Calculated properties

Crystal	Symmetry	System	experimental value	Functional	Remark	Result
GeSi13	R3m	neutral germanium-on-silicon antisite (site 7 of 13), 42-atom host supercell	-	DFT (PBE)	doubtful: the k-points may have missed a band edge, or a crossing of bands	calculated widest DOS gap near the Fermi level EF 0.662 eV; calculated ε(lowest unoccupied) − ε(highest occupied) 0.662 eV
lithium peroxide (LiO)	P-62m	neutral vacant lithium site (site 1 of 2), 36-atom host supercell	undoped LiO (P63/mmc): optical gap = 3.0 eV (powder, 295 K, UV/Vis diffuse reflectance)	DFT (PBEsol)	-	calculated widest DOS gap near the Fermi level EF 2.089 eV; calculated ε(lowest unoccupied) − ε(highest occupied) 0.000 eV
Mg3ZnO4	Pmm2	neutral copper in an interstitial position, biaxial ε∥ = +0.75% in (010) ({0001} in hexagonal indices), 32 atoms/cell	-	DFT (PBEsol)	-	calculated widest DOS gap near the Fermi level EF 1.202 eV; calculated ε(lowest unoccupied) − ε(highest occupied) 0.000 eV
AlGaB2P4	P3m1	-	-	HSE06@PBE	doubtful	calculated widest DOS gap near the Fermi level EF 1.206 eV; calculated ε(lowest unoccupied) − ε(highest occupied) 1.206 eV
Cd6SSe5	Cm	-	-	r2SCAN meta-GGA	-	calculated widest DOS gap near the Fermi level EF 1.127 eV; calculated ε(lowest unoccupied) − ε(highest occupied) 1.127 eV
TiSiO4	I41md	-	-	HSE06 hybrid DFT	-	calculated widest DOS gap near the Fermi level EF 3.311 eV; calculated ε(lowest unoccupied) − ε(highest occupied) 3.311 eV
InGaAlAs3	Cm	Mg substituting for Ga (site 2 of 2), 1 in 6	-	DFT-LDA	-	calculated widest DOS gap near the Fermi level EF 0.539 eV; calculated ε(lowest unoccupied) − ε(highest occupied) 0.000 eV
GaAl3O6	Cm	neutral vacant aluminum site (site 2 of 3), 30-atom host supercell	GaAl3O6 (alloy, R-3c): band gap = 7.88 eV (film, XPS energy-loss onset)	DFT-LDA	-	calculated widest DOS gap near the Fermi level EF 3.466 eV; calculated ε(lowest unoccupied) − ε(highest occupied) 0.000 eV
Sr2ZnN2	I4/mmm	-	-	HSE06 hybrid DFT	-	calculated widest DOS gap near the Fermi level EF 1.653 eV; calculated ε(lowest unoccupied) − ε(highest occupied) 1.653 eV
NaBaBi	P31m	-	-	HSEsol	-	calculated widest DOS gap near the Fermi level EF 0.927 eV; calculated ε(lowest unoccupied) − ε(highest occupied) 0.927 eV
Cd3SeTe2	Cm	arsenic substitutional on selenium, 1 in every 5 substituted	-	HSE06 hybrid DFT	-	calculated widest DOS gap near the Fermi level EF 0.888 eV; calculated ε(lowest unoccupied) − ε(highest occupied) 0.075 eV; largest atomic spin magnetic moment 0.164 Bohr magnetons
CdHgZnTe3	P1	-	-	DFT (PBEsol)	-	calculated widest DOS gap near the Fermi level EF 0.287 eV; calculated ε(lowest unoccupied) − ε(highest occupied) 0.287 eV
wurtzite aluminum arsenide	P63mc	-	AlAs (F-43m): band gap = 2.16 eV	HSE06 hybrid DFT	-	calculated widest DOS gap near the Fermi level EF 2.457 eV; calculated ε(lowest unoccupied) − ε(highest occupied) 2.457 eV
Ga6P5As	P3m1	-	-	HSE06 hybrid DFT	-	calculated widest DOS gap near the Fermi level EF 1.847 eV; calculated ε(lowest unoccupied) − ε(highest occupied) 1.847 eV
beta-cristobalite silica	I-42d	-	SiO2 (amorphous, fused silica): band gap = 9.0 eV (298 K)	HSE06@PBE	-	calculated widest DOS gap near the Fermi level EF 7.717 eV; calculated ε(lowest unoccupied) − ε(highest occupied) 7.717 eV
MgZnO2	R-3m	-	Mg0.5Zn0.5O (alloy): band gap = 4.5 eV (film)	DFT (PBE)	-	calculated widest DOS gap near the Fermi level EF 2.636 eV; calculated ε(lowest unoccupied) − ε(highest occupied) 2.636 eV
ScInN2	R-3m	neutral vacant scandium site, 28-atom host supercell	-	DFT-LDA	-	calculated widest DOS gap near the Fermi level EF 2.155 eV; calculated ε(lowest unoccupied) − ε(highest occupied) 0.000 eV
Ga6PAs5	P3m1	In substituting for Ga (site 1 of 6), 1 in 18	-	DFT-LDA	-	calculated widest DOS gap near the Fermi level EF 0.352 eV; calculated ε(lowest unoccupied) − ε(highest occupied) 0.352 eV
PdTa2N3Br3	Cm	Te substituting for Br (site 3 of 3), 1 in 9	-	r2SCAN meta-GGA	-	calculated widest DOS gap near the Fermi level EF 0.329 eV; calculated ε(lowest unoccupied) − ε(highest occupied) 0.000 eV
aluminum nitride (AlN)	Fm-3m	silicon substitutional on aluminum, 1 in every 27 substituted	undoped AlN (hexagonal, P63mc): band gap = 5.9 eV (293 K)	HSE06 hybrid DFT	-	calculated widest DOS gap near the Fermi level EF 4.224 eV; calculated ε(lowest unoccupied) − ε(highest occupied) 0.754 eV; total spin moment per cell 1 Bohr magnetons; largest atomic spin magnetic moment 0.334 Bohr magnetons
Si2SnGe	P-4m2	neutral germanium-on-silicon antisite, 32-atom host supercell	-	r²SCANh	-	calculated widest DOS gap near the Fermi level EF 0.665 eV; calculated ε(lowest unoccupied) − ε(highest occupied) 0.665 eV
ZrTi3O8	Cmmm	neutral zirconium-on-titanium antisite (site 1 of 2), 24-atom host supercell	-	HSEsol	-	calculated widest DOS gap near the Fermi level EF 3.660 eV; calculated ε(lowest unoccupied) − ε(highest occupied) 3.660 eV
YInGa2O6	R3	neutral yttrium-on-indium antisite, 40-atom host supercell	-	HSE06@PBE	-	calculated widest DOS gap near the Fermi level EF 4.005 eV; calculated ε(lowest unoccupied) − ε(highest occupied) 4.005 eV
Mg2GeSiO6	R3	neutral Ge vacancy, 40-atom cell	-	DFT (PBEsol)	-	calculated widest DOS gap near the Fermi level EF 3.847 eV; calculated ε(lowest unoccupied) − ε(highest occupied) 0.000 eV
Ge2SiN4	Cc	neutral Si vacancy, 28-atom cell	-	PBE0	doubtful	calculated widest DOS gap near the Fermi level EF 2.371 eV
hafnium germanate (HfGeO4)	Cmmm	-	-	HSE06@PBE	-	calculated widest DOS gap near the Fermi level EF 3.345 eV; calculated ε(lowest unoccupied) − ε(highest occupied) 3.345 eV
CrGaO3	R3c	-	-	HSE06 hybrid DFT	-	calculated widest DOS gap near the Fermi level EF 4.395 eV; calculated ε(lowest unoccupied) − ε(highest occupied) 4.395 eV; largest atomic spin magnetic moment 2.899 Bohr magnetons
orthorhombic LiTiPO5	-	neutral vacant oxygen site (site 1 of 4), 32-atom host supercell	-	DFT-LDA	-	calculated widest DOS gap near the Fermi level EF 2.283 eV; calculated ε(lowest unoccupied) − ε(highest occupied) 2.283 eV
ZrSnSSe3	P3m1	aluminum substitutional on tin, 1 in every 4 substituted	-	LAK	-	calculated widest DOS gap near the Fermi level EF 0.867 eV; calculated ε(lowest unoccupied) − ε(highest occupied) 0.000 eV
Bi3InS3Se3	Cm	-	-	HSE06 hybrid DFT	-	calculated widest DOS gap near the Fermi level EF 0.963 eV; calculated ε(lowest unoccupied) − ε(highest occupied) 0.963 eV
WS2	P63/mmc	P substituting for S, 1 in 16	undoped WS2 (P63/mmc): band gap = 1.4 eV (bulk, indirect)	DFT-LDA	-	calculated widest DOS gap near the Fermi level EF 0.553 eV; calculated ε(lowest unoccupied) − ε(highest occupied) 0.000 eV
InAl3O6	R3	nitrogen substitutional on oxygen (3-fold site), 4.17% N-doped	-	revPBE	-	calculated widest DOS gap near the Fermi level EF 2.056 eV; calculated ε(lowest unoccupied) − ε(highest occupied) 1.040 eV